{"formula": "trigonal SrAl₂Ge₂", "sg": "No. 164", "xc": "DFT (PBEsol)", "ΔEf [eV per atom]": -0.4}
{"formula": "B2 YAu", "xc": "DFT (r2SCAN)", "ΔEf [eV per atom]": -1.0}
{"formula": "hexagonal lanthanum scandium oxide (LaScO₃)", "sg": "No. 187", "xc": "DFT (PBE)", "ΔEf [eV per atom]": -3.1}
{"formula": "HfTaC2", "sg": "P-6m2", "xc": "DFT (PBEsol)", "ΔEf [eV per atom]": -0.6}
{"formula": "tetragonal Ti₂Fe", "sg": "No. 140", "xc": "DFT-LDA", "ΔEf [eV per atom]": -0.3}
{"formula": "hexagonal LuAuSn", "sg": "No. 186", "xc": "DFT (PBE)", "ΔEf [eV per atom]": -0.7}
{"formula": "hexagonal ordered Ta₀.₅Nb₀.₅C", "sg": "No. 187", "xc": "DFT (r2SCAN)", "ΔEf [eV per atom]": -0.3}
{"formula": "tetragonal TiAg", "sg": "No. 129", "xc": "DFT (PBEsol)", "ΔEf [eV per atom]": -0.1, "measured": "formation enthalpy = -3.199 kJ/mol (powder, direct synthesis calorimetry)"}
{"formula": "MgZnO2", "sg": "P-4m2", "xc": "SCAN", "remark": "doubtful: it includes the strain energy of another functional's geometry", "ΔEf [eV per atom]": -2.3}
{"formula": "wurtzite CdSe", "sg": "P63mc", "xc": "PET-MAD-S 1.6 (machine-learned potential)", "ΔEf [eV per atom]": -0.8, "measured": "formation enthalpy = -136.6 kJ/mol (α, 298.15 K, emf)"}
{"formula": "inverse perovskite La₃InN", "xc": "RPBE", "ΔEf [eV per atom]": -0.9}
{"formula": "B2 VRu", "sg": "No. 221", "xc": "MACE-MPA-0 (machine-learned potential)", "ΔEf [eV per atom]": -0.2}
{"formula": "cubic Ag₃Au", "sg": "No. 225", "xc": "SCAN", "ΔEf [eV per atom]": 0.0}
{"formula": "MgHgS2", "sg": "P-4m2", "xc": "DFT (PBEsol)", "ΔEf [eV per atom]": -0.8}
{"formula": "tetragonal ordered Cd₀.₅Zn₀.₅S", "sg": "No. 115", "xc": "SCAN", "remark": "doubtful: it includes the strain energy of another functional's geometry", "ΔEf [eV per atom]": -0.9}
{"formula": "cubic TaAl", "sg": "No. 221", "xc": "DFT (r2SCAN)", "ΔEf [eV per atom]": 0.1, "measured": "TaAl (phase not stated): formation enthalpy = -19.2 kcal/mol (298 K)"}